DFT results

Q: What does SevenNet-0 (machine-learned potential) give for Ga4NbO8 (space group No. 12)?
A: The compression modulus is 131 GPa.

Q: What does rVV10 give for CaH2O2 (space group No. 164)?
A: The compression modulus is 41 GPa.
Experiment gives CaH2O2 (P-3m1) a bulk modulus of 37.8 GPa (powder, static compression).

Task: estimate the SevenNet-l3i5 (machine-learned potential) result for Ca3Ta2O3S4 (space group No. 173).
Answer: compression modulus 53 GPa

Task: estimate the SevenNet-l3i5 (machine-learned potential) result for NbMoCr2C2 (space group No. 6).
Answer: compression modulus 259 GPa

Q: What does PET-OMat-S (machine-learned potential) give for LaLu3As4 (space group No. 65)?
A: The compression modulus is 77 GPa.

Q: What does PBEsol give for CdHgZn2Se4 (space group No. 6)?
A: The compression modulus is 57 GPa.

Task: estimate the HSE06 result for TaTi5Pt2 (space group P-4m2).
Answer: compression modulus 188 GPa

Task: estimate the r²SCAN result for Rb3K2LiP2 (space group No. 166).
Answer: compression modulus 17 GPa

Q: What does PET-MAD-S 1.6 (machine-learned potential) give for Na3SbTe4 (space group No. 65) (remark: doubtful: it relaxed to a cell whose proportions differ from the given one's by over 8%)?
A: The compression modulus is 32 GPa.

Q: What does r²SCAN give for MgZrAu (space group No. 189) (at the lattice parameters of MgZrPd)?
A: The compression modulus is 134 GPa.

Task: estimate the PBEsol result for IrAsTe (space group No. 31).
Answer: compression modulus 148 GPa

Task: estimate the PET-OMat-S (machine-learned potential) result for PdNi2Sn (space group No. 123).
Answer: compression modulus 158 GPa

Q: What does PET-OMat-S (machine-learned potential) give for VO2 (space group No. 225) (at the lattice parameters of WO2)?
A: The compression modulus is 114 GPa.
In the lab, unstrained VO2 (monoclinic M1, P21/c) shows a bulk modulus of 194 GPa (single crystal, 300 K, single-crystal XRD equation of state).

Q: What does PET-OMat-S (machine-learned potential) give for RuPtP (space group No. 216)?
A: The compression modulus is 228 GPa.

Task: estimate the PET-OMat-S (machine-learned potential) result for TaSTe (space group No. 216) (remark: doubtful: the cell is unstable against strain in DFT).
Answer: compression modulus 57 GPa

Task: estimate the PET-MAD-S 1.6 (machine-learned potential) result for AgAlFBr3 (space group No. 1).
Answer: compression modulus 7 GPa

Q: What does PET-OMat-S (machine-learned potential) give for TiNi2Si3 (space group R3m)?
A: The compression modulus is 148 GPa.

Task: estimate the r²SCAN result for CrP2 (space group No. 194).
Answer: compression modulus 150 GPa

Q: What does PET-OMat-S (machine-learned potential) give for Rh4Ir6NiRu (space group No. 2)?
A: The compression modulus is 289 GPa.

Task: estimate the r²SCAN result for Rb2TaBr6 (space group Fm-3m).
Answer: compression modulus 14 GPa

Task: estimate the r²SCAN result for TaW6Ru (space group P4/mmm).
Answer: compression modulus 303 GPa

Task: estimate the PBEsol result for Hf2CrZn (space group No. 123) (at the lattice parameters of Ti2CrZn).
Answer: compression modulus 248 GPa

Q: What does MACE-MPA-0 (machine-learned potential) give for Ti5C4N (space group Immm)?
A: The compression modulus is 284 GPa.

Task: estimate the BEEF-vdW result for Ba2LuBiO6 (space group No. 12).
Answer: compression modulus 111 GPa